Simulation summary

Ba2Zn2GeSn (P-6m2), -1.5% uniaxial strain along [0001]
functional: SevenNet-l3i5 (machine-learned potential)
volume: 30 Å³ per atom

tetragonal VZrS₄ (I-4)
functional: GGA-PBEsol
formation energy: -0.8 eV per atom

tetragonal SrLaCu₂Ge₁₂ (I4/mmm), (100) plane strained biaxially by +1%, remaining dimensions unchanged
functional: GGA-PBEsol
density of states within about 0.4 eV of the Fermi level: 0.452 states/eV per atom
energy relative to the unstrained cell: 1.398 meV/atom
mean in-plane stress, positive in tension: 1.221 GPa

orthorhombic NiAg₂CuSn₂ (Immm)
functional: r²SCAN
density of states within about 0.2 eV of the Fermi level: 0.434 states/eV per atom

cubic lead(II) oxide (Fm-3m)
functional: HSE06
volume: 18 Å³ per atom
expt.: PbO (P4/nmm): volume 19.88 Å³/atom (300 K, diffraction)

monoclinic Sr₂UP₂O₁₀ (C2/m)
functional: HSE06
formation energy: -3.0 eV per atom

NaKMg2BiSb (Aem2)
functional: r²SCAN
computed smallest direct gap: 1.117 eV

triclinic C₁₄H₁₂N₂S₄ (P-1)
functional: rVV10
lowest optical phonon at the zone centre (negative if imaginary): 57.79 cm⁻¹

monoclinic Ge₆SnSi₃C₆ (Pm), (001)-plane biaxial strain: +1%
functional: GGA-PBEsol
volume: 14 Å³ per atom

monoclinic CMn₂ (C2/m), ↑↑↓↓ spin order
functional: GGA-PBEsol
volume: 9 Å³ per atom

CsNaZnS2 (C2/c), +1.5% uniaxial strain along [100]
functional: HSE06
volume: 27 Å³ per atom

tetragonal magnesium gallium selenide (P-42m)
functional: PET-OMat-S (machine-learned potential)
formation energy: -0.8 eV per atom

tetragonal Ni₅FeCo₄ (P4/mmm)
functional: MEAM (force field)
lowest optical phonon at the zone centre (negative if imaginary): 89.21 cm⁻¹

C2H4N2Se2 (P21/c), at 1 GPa
functional: rVV10
electron effective mass: 1.27 electron masses

cubic PbHg₃S₄ (P-43m)
functional: LDA
bulk modulus: 62 GPa

tetragonal WFeIr₂ (P4/mmm)
functional: HSE06
formation energy: 0.1 eV per atom

orthorhombic Re₃Ru (Imm2), -3.6% strain applied along the [001] axis
functional: r²SCAN
computed band gap: 0.0 eV

orthorhombic Mg₄Sn₃ (Immm)
functional: r²SCAN+SOC
remark: doubtful: it includes the strain energy of another functional's geometry
formation energy: -0.1 eV per atom

Ta3NbSn2S12 (P1)
functional: r²SCAN
remark: doubtful: it includes the strain energy of another functional's geometry
formation energy: -0.8 eV per atom

Pt3Ni3Ge4 (Cm), at 10 GPa
functional: GGA-PBEsol
density of states within about 0.2 eV of the Fermi level: 0.394 states/eV per atom

rhombohedral La₆UO₁₂ (R-3), (0001) plane strained biaxially by +1.5%, remaining dimensions unchanged
functional: r²SCAN
mean distance to the nearest neighbour: 2.284 Å
shortest distance from La to its first shell of neighbours: 2.385 Å
longest distance from La to its first shell of neighbours: 2.862 Å

orthorhombic Cr₅Ni₃ (Cmmm)
functional: r²SCAN
lowest optical phonon at the zone centre (negative if imaginary): 139.4 cm⁻¹

orthorhombic Mn₅In (Cmmm)
functional: vdW-DF-C09
magnetic moment: 0.5 μB per atom

triclinic C₆H₁₄N₂Te₁₀ (P-1), -1.6% strain applied along the [100] axis
functional: rVV10
volume: 18 Å³ per atom